## H₄SnN₂F₂ (C2/m, No. 12), two-dimensional structure, 1-layer slab
r2SCAN+D3(BJ) results
heat of formation: -1.06 eV per atom

## YNiAl (P6̄2m, No. 189)
GGA-PBEsol results
heat of formation: -0.61 eV per atom

## Cd₁₂S₁₀TeSe (P1, No. 1)
PET-MAD-S 1.6 (machine-learned potential) results
heat of formation: -0.79 eV per atom

## NaLi₂N₃C₃O₃ (Cm, No. 8)
r²SCAN results
remark: doubtful: it includes the strain energy of another functional's geometry
heat of formation: -1.10 eV per atom

## Mo2SSe3 (C2/m), sheet, 1 layer
r2SCAN+rVV10 results
remark: doubtful: it includes the strain energy of another functional's geometry
heat of formation: -0.75 eV per atom

## karrooite (magnesium dititanate) (Cmcm, No. 63)
GGA-PBE results
heat of formation: -3.01 eV per atom
expt.: formation enthalpy -2509 kJ/mol (298 K, NIST-JANAF thermochemical tables)

## CdInAlO₄ (R3m, No. 160)
SevenNet-l3i5 (machine-learned potential) results
heat of formation: -1.88 eV per atom

## θ-aluminium oxide (C2/m, No. 12)
r²SCAN results
heat of formation: -3.29 eV per atom
expt.: Al2O3 (phase not stated): formation enthalpy -1669.8 kJ/mol (298 K)